sodium tantalum oxide in R-3 | hybrid DFT (HSE06) | calculated E_g 6.3 eV [measured: NaTaO3 (orthorhombic, Pnma): band gap 4.1 eV (direct)]
CdZn3Se3Te in Cm | GW (G0W0 from r2SCAN) | calculated E_g 1.6 eV
TiNiPtAl in F-43m | DFT (LDA) | calculated E_g 0.0 eV
Ba2ScNaO4 in P4/mmm | r2SCAN0 | calculated E_g 2.8 eV
W3VN4 in Pm | HISS+SOC | calculated E_g 0.0 eV
Nb2W in I4/mmm | rMS-RPBEl | calculated E_g 0.0 eV
Ca4AsBiO in I4mm | AM05 | calculated E_g 1.0 eV
KrH2 in P4_2/mnm | r2SCAN+rVV10 | calculated E_g 9.1 eV
lonsdaleite-type elemental tin, -1.5% biaxial strain parallel to (0001) | SCAN | calculated E_g 0.0 eV [measured: unstrained Sn (α): band gap 0.0 eV (300 K, direct)]
NbTa2W3 in Cmm2 | optPBE-vdW | calculated E_g 0.0 eV
ZrRuRhGa in F-43m, shear strain of +2.25% between the [110] and [001] directions | hybrid DFT (HSE06) | calculated E_g 0.0 eV
Ga3B2Sb5 in R3m | AK13 | calculated E_g 0.0 eV
HfZrTiS6 in P312 | rVV10 | calculated E_g 0.5 eV
rubidium hexafluorotantalate(V) in Fm-3m, +1% [111] uniaxial strain | GW (G0W0 from r2SCAN) | calculated E_g 11.4 eV
AuCu5 in P-62m | hybrid DFT (HSE06) | calculated E_g 0.0 eV
B2AsSb in R3m | BEEF-vdW | calculated E_g 0.8 eV
Cu in Fm-3m | DFT (r2SCAN) | calculated E_g 0.0 eV [measured: band gap 0 eV (a metal, no gap)]
Hf3Zn2Ga in P4/mmm | LAK | calculated E_g 0.0 eV
Zr6AgP2 in P-62m | hybrid DFT (HSE06) | calculated E_g 0.0 eV
SrScAs in P4/nmm | DFT (LDA) | calculated E_g 0.0 eV
WTiMoS6 in P3m1 | r2SCAN+rVV10 | calculated E_g 0.0 eV
Mg4Au4GaHg3 in P-43m | DFT-PBEsol | calculated E_g 0.0 eV
Nb3V3C2N4 in P3m1 | hybrid DFT (HSE06) | calculated E_g 0.0 eV
Ag3AlGa2O6 in C2/m, on the lattice of Na3AlGa2O6 | CAM-B3LYP | calculated E_g 5.0 eV
Al5GaSn in P4/mmm | hybrid DFT (HSE06) | calculated E_g 0.0 eV
La2PtCuC in P4/mmm, cell parameters taken from La2CoCuC | HISS | calculated E_g 0.0 eV
ScPt2Zn3 in P6/mmm | hybrid DFT (HSE06) | calculated E_g 0.0 eV
wolframite-type NiMoO4 in P2/c, +2.4% uniaxial strain along [100] | DFT-PBEsol (remark: not the ground state) | calculated E_g 0.2 eV [measured: unstrained NiMoO4 (P2/c): band gap 1.7 eV (polycrystal, 295 K, optical reflectance edge)]
NbVW in P4/nmm | hybrid DFT (HSE06) | calculated E_g 0.0 eV
BeCu2SnS4 in I-4 | hybrid DFT (HSE06) | calculated E_g 1.9 eV
trimanganese silicide in Pm-3n, cell parameters taken from Mo3Si | PBEsol+DMFT | calculated E_g 0.0 eV [measured: unstrained Mn3Si (Fm-3m): band gap 0 eV (metallic, no gap)]
CaSn2 in P-3m1, +3% uniaxial strain along [11-20] | HISS | calculated E_g 0.0 eV